We ran PET-MAD-S 1.6 (machine-learned potential) on In4As2PSb (I-4) ((001) biaxial strain, ε = +2%) and found that its wavenumber of the lowest-lying optical phonon at the Brillouin zone centre (negative if imaginary) is 54.26 cm^-1.
We ran HSEsol on C6N4 (P21/c) (at 2 GPa) and found that its calculated band gap Eg is 2.75 eV.
When NaLiTa2S4 (P-3m1) is calculated with PBEsol, the ΔEf is -1.32 eV/atom.
When LuSi2NbO8 (I-4) is calculated with PET-OMat-S+D3(BJ) (machine-learned potential), the V/N is 9.8 Å³/atom.
We ran LDA on Y3Co2Zn (P4/mmm) (remark: doubtful) and found that its V/N is 18.4 Å³/atom.
We ran r²SCAN on cadmium carbodiimide (R-3m) ((11-20) biaxial strain, ε = -1.5%) and found that its V/N is 13.2 Å³/atom. When unstrained CdCN2 (R-3m) is measured, the volume is 13.10 Å³/atom (diffraction).
When HfTiNbN3 (I4mm) (P = 4.5 GPa) is calculated with SevenNet-0 (machine-learned potential), the wavenumber of the lowest-lying optical phonon at the Brillouin zone centre (negative if imaginary) is 86.89 cm^-1.
When NbCuAl (P6_3/mmc) is calculated with MACE-MPA-0 (machine-learned potential), the V/N is 14.9 Å³/atom.